Calculated properties

[r2SCAN meta-GGA] Os2RuZr3B3 [Pmma, orthorhombic]: formation energy = -0.73 eV/atom
[r2SCAN+rVV10] hafnium(IV) nitride (Hf3N4) [R-3m, rhombohedral]: volume = 11.9 Å³/atom; vs lab value: Hf3N4 (I-43d): volume 10.75 Å³/atom (diffraction)